Simulation summary

- MgCu2-type YbPt₂: r2SCAN+D4 atomic volume 18.2 Å³ per atom [expt.: volume = 17.90 Å³/atom (diffraction)]
- rubidium calcium rhodium hydride RbCaRhH₆ (No. 216): r2SCAN meta-GGA atomic volume 13.8 Å³ per atom
- rubidium silver telluride RbAgTe (No. 62): HSE06+D3 atomic volume 28.5 Å³ per atom
- K2BeB2O5 (C2): r2SCAN meta-GGA atomic volume 13.4 Å³ per atom